First-principles data

manganese germanium diphosphide (MnGeP2) in I-42d / r2SCAN / density: 3.82 g/cm³ / energy above competing phases: 57 meV/atom / cohesive energy: 3.74 eV/atom
arsenic pentachloride (AsCl5) in Pmmn / HSE06 / calculated band gap: 2.39 eV
W3Al8 in C2/m / r2SCAN / magnetic moment: 0.00 μB/atom
Na2BiCuBr6 in R3 / r²SCAN, of the electrons alone, at long wavelengths / birefringence: 0.126 / refractive index: 1.979
CaZn4Al in Cmmm / r²SCAN, from the optical spectrum / plasma energy of the free electrons: 5.93 eV
ZnPtTeO6 in P321 / r²SCAN with spin-orbit coupling / spin splitting at the valence edge in r2SCAN: 10 meV / spin splitting at the conduction edge in r2SCAN: 10 meV / Rashba coefficient of the conduction edge in r2SCAN: 0.16 eV Å / share of the conduction edge's spins on one axis in r2SCAN: 44 % / overall share of the conduction edge's spins on one axis in r2SCAN: 44 %
KBCN in Ima2 / r²SCAN+rVV10 / formation energy: -0.21 eV/atom
LuYBi2 in R-3m / r2SCAN / magnetic moment: 0.00 μB/atom
RbSbP2Se6 in P2_1 / r2SCAN / density: 4.11 g/cm³ / energy above competing phases: -27 meV/atom / cohesive energy: 2.98 eV/atom
NiAl2 in Fm-3m / r2SCAN / resistivity at 300 K: 5.5 μΩ cm
KBiTi2O6 in P4mm / r2SCAN / calculated least direct gap: 2.87 eV [experimental value: K0.5Bi0.5TiO3 (alloy, P4mm): optical gap 3.01 eV (ceramic, direct, UV-visible)]
demicheleite-(Cl) (bismuth sulfochloride) / optB86b-vdW / formation energy: -0.79 eV/atom [experimental value: formation enthalpy -208 kJ/mol (give or take 0.023, at 298 K, from decomposition pressures)]
Nb2In7C in R-3m, wavelength: 633, thickness: 10 / PBEsol / least plasma energy over polarisations: 4.12 eV / ratio of the second-greatest to the greatest of the three principal plasma energies: 1 / reflectance at 633 nm: 81 % / plasmonic quality −ε1/ε2 at 633 nm: 1.13 / lightness L*: 92 / redness a*: -1
calcium tungstate (CaWO4) in I4_1/a / r2SCAN / highest vibration at Γ, without the longitudinal shift: 925 cm⁻¹ / strongest Raman line between 120 and 400 cm⁻¹: 333 cm⁻¹ / scattering efficiency of the strongest Raman line between 120 and 400 cm⁻¹: 133.5 10⁻⁹ per cm and steradian / scattering efficiency of all the Raman lines between 120 and 400 cm⁻¹, longitudinal ones aside: 298.6 10⁻⁹ per cm and steradian / share of the strongest Raman line between 120 and 400 cm⁻¹ in the spectrum's area: 15 % [experimental value: highest zone-centre phonon 912 cm⁻¹ (scheelite, quoted from earlier observation)]
MgZn2N2 in P-3m1 / r2SCAN / formation energy: -0.32 eV/atom
delafossite copper aluminum oxide in R-3m, temperature: 300, grain: 20 / r2SCAN / mean lattice thermal conductivity with one isotope of each element at 300 K by the Boltzmann equation in r2SCAN: 61.71 W/(m K) / mean width of the phonons, as a share of their frequency, at 300 K by the Boltzmann equation in r2SCAN: 1.8 % / share of the lattice thermal conductivity that is tunnelling between modes at 300 K by the Boltzmann equation in r2SCAN: 0.0 % / share of the heat-carrying phonons' scattering that is by four-phonon collisions at 300 K by the Boltzmann equation in r2SCAN: 10 %